Simulation summary

At the PBE level, rock-salt SnSb (Fm-3m) (-1% uniaxial strain along [111]) (remark: doubtful) shows a uniaxial stress (tension positive) of -0.489 GPa.
According to PBE, tetragonal W3NbC4 (P4/mmm) has a near-Fermi-level density of states (DOS, window half-width ≈ 0.2 eV) of 0.489 states/eV per atom.
According to HSE06, orthorhombic Pb2TiRuO6 (Pmm2) has a maximum spin magnetic moment on a single atom of 1.108 μ_B.
According to rSCAN, Sb (Pm-3m) (at 6 GPa) has a computed Eg of 0.0 eV. When Sb (amorphous) at ambient pressure is measured, the band gap is 0.1 eV.
According to PBE, alpha-NaOH (Cmcm) has a maximum distance from O to its first-shell neighbors of 0.973 Å.
At the LDA level, Co2PCl (R3m) (remark: doubtful: it relaxed to a cell whose proportions differ from the given one's by over 8%) shows an E_f of -0.3 eV/atom.
At the GFN1-xTB (tight binding) level, rhombohedral Ga4PAs2Sb (R3m) (remark: without LO-TO splitting) shows a top zone-centre optical mode of 309 cm^-1.
According to PBEsol, orthorhombic tantalum(V) oxide (Pbam) has a mean atomic volume of 17 Å^3/atom. Experimentally, Ta2O5 (Pmmm) has a volume of 12.73 Å³/atom (diffraction).
At the PET-OMAD-S (machine-learned potential) level, monoclinic Ta2Nb2TiC5 (Cm) (biaxially strained by -2.4% in the (010) plane) shows an E(ε) − E(0) of 21.18 meV atom⁻¹ and an avg. in-plane stress (+ = tension) of -13.70 GPa.
According to PBE, orthorhombic lead zirconate titanate 50/50 (Pmm2) (biaxially strained by -1% in the (010) plane) has a maximum distance from Pb to its first-shell neighbors of 2.921 Å and a lattice strain perpendicular to the (010) planes of 0.698 %.
According to PBE, Na4TeO5 (P-1) has a lattice parameter a of 5.774 Å, a b lattice parameter of 5.816 Å, a lattice constant c of 8.633 Å, a D_calc of 3.881 g/cm3, an average nearest-neighbor distance ⟨dNN⟩ of 2.114 Å and a distance from sodium to the closest atom in its first coordination shell of 2.318 Å. As measured, it has a = 5.563, b = 5.714, c = 8.462 Å (on the paper's own axes).
According to MACE-MPA-0 (machine-learned potential), monoclinic GaAlSe3 (Cm) has a Hill shear modulus of 19.50 GPa, a Hill-averaged Young's modulus of 51.92 GPa, a VRH Poisson's ratio of 0.331, a polycrystalline longitudinal elastic wave velocity vl of 4.013 km s⁻¹, a transverse sound velocity vt of the polycrystalline aggregate of 2.017 km s⁻¹ and a θD^el of 236.4 K.